First-principles data

* MoU2B6 in Pbam: PBEsol, at 300 K with vibrations volume at 300 K with vibrations by PBEsol 10.61 Å³ per atom
* sodium monouranate in Cmmm: r2SCAN volume 16.1 Å³ per atom [observed: Na2UO4 (Pccn): volume 14.49 Å³/atom (diffraction)]
* NaSrRe3O12 in P63/m: HSE06 calculated least direct gap 6.00 eV, calculated band gap with spin-orbit coupling 5.95 eV, density 4.73 g/cm³, energy above competing phases -20 meV/atom
* Ag5Li7Se6 in P-4m2: HSE06 calculated band gap 1.83 eV
* VCl2 in Pbcm: r2SCAN+U+rVV10 volume 21.6 Å³ per atom
* TiCeO4 in I4_1/amd: PBE net moment 0.00 μB per atom
* CuCsS2 in Immm: r2SCAN density 3.86 g/cm³, energy above competing phases 195 meV/atom, cohesive energy 3.19 eV/atom, states at Fermi level 0.96 per eV per atom
* NiCuSr2O4 in P4_2/mcm: r2SCAN energy of formation -1.94 eV per atom
* TbCoGe2 in Cmcm: PBE (remark: 4f moments left out) net moment 0.00 μB per atom
* Ir2CaP2 in P3_121: r2SCAN density 9.07 g/cm³
* Bi2YbO4I in P4/mmm: the Hubbard-I limit (on PBEsol, with multiplets scaled to measurement) charge-transfer energy from the filled bands to the 4f shell 3.5 eV, valence of the lanthanide in the Hubbard-I limit 3
* BaMnZnP2 in I-4m2: r2SCAN net moment 0.00 μB per atom
* MnNiSe2 in Pmc2_1: r2SCAN+rVV10 net moment 0.75 μB per atom
* Mg3Cs2S4 in C222: HSE06 volume 28.3 Å³ per atom
* BeCO3 in I-4: r2SCAN volume 11.6 Å³ per atom
* Co6TaTi in Amm2: r2SCAN net moment 0.00 μB per atom
* TcIrFe2O8 in P2: HSE06 volume 10.4 Å³ per atom
* Ca2WPN5 in Cc: r2SCAN electronic permittivity by r2SCAN 4.79
* ZnRh2W in Fm-3m: r2SCAN energy of formation -0.11 eV per atom
* Ti2MnCl6 in P-31m: r2SCAN+U+rVV10 energy of formation -1.80 eV per atom
* MgScH4 in P4/mmm: r2SCAN volume 8.9 Å³ per atom
* Pd3Tm2Si5 in Ibam: PBE density 7.85 g/cm³, states at Fermi level 0.26 per eV per atom
* FeMg3H6 in P6_3/mmc: r2SCAN volume 9.3 Å³ per atom
* Co2MnNb in Fm-3m: r2SCAN density 8.32 g/cm³, cohesive energy 5.01 eV/atom, states at Fermi level 0.48 per eV per atom
* La5Sb3 in P6_3/mcm: PBE energy of formation -1.01 eV per atom [observed: formation enthalpy -853.7 kJ/mol (300 K, direct-reaction isoperibol calorimetry)]
* Pt5C2O2Cl10 in P1: r2SCAN+D4 density 5.28 g/cm³
* Ag6SrO8 in C2/m: r2SCAN volume 15.0 Å³ per atom
* MnCrSi2N4 in P21: r2SCAN+rVV10 density 4.32 g/cm³, energy above competing phases 116 meV/atom, cohesive energy 5.49 eV/atom
* RhSm in Pnma: PBE density 9.39 g/cm³, states at Fermi level 0.37 per eV per atom
* RbSrCl3 in R-3, start: r²SCAN: G0W0@r2SCAN least direct gap by G0W0 from r2SCAN 8.51 eV, excess of the least direct gap over the band gap by G0W0 from r2SCAN 0.00 eV
* RbHgBi in P63/mmc: r2SCAN net moment 0.00 μB per atom
* Tl3Eu in Pm-3m: r2SCAN volume 28.5 Å³ per atom [observed: volume 26.26 Å³/atom (diffraction)]